Simulation summary

DFT (r2SCAN) run on VAgLiO4 in I212121, #24 (remark: the magnetic order is undecided) finished: net moment = 0.14 μB/atom
QSGW with the vertex run on RbCsCl2 in R-3m, #166 finished: band gap by QSGW with the vertex = 8.66 eV, least direct gap by QSGW with the vertex = 8.66 eV
DFT (r2SCAN) run on delafossite AgFeO2 in R-3m finished: volume = 12.4 Å³/atom; vs observed: volume = 12.39 Å³/atom (diffraction)
PBE+U run on Cr3CsO8 in P-3m1, #164 finished: largest atomic moment = 2.32 μB, magnetisation = 0.00 T, lead of parallel spins over the best other order = -7 meV per magnetic atom
DFT (PBEsol) run on SnCoY in Pnma, #62 finished: energy of formation = -0.55 eV/atom
r²SCAN+rVV10 run on CsAgB2Se4 in Ima2 finished: volume = 28.6 Å³/atom
r²SCAN+U run on CsW2O6 in Imma finished: calculated least direct gap = 0.72 eV
r²SCAN+rVV10 run on chalcopyrite AlCuS2 in I-42d, #122 finished: net moment = 0.00 μB/atom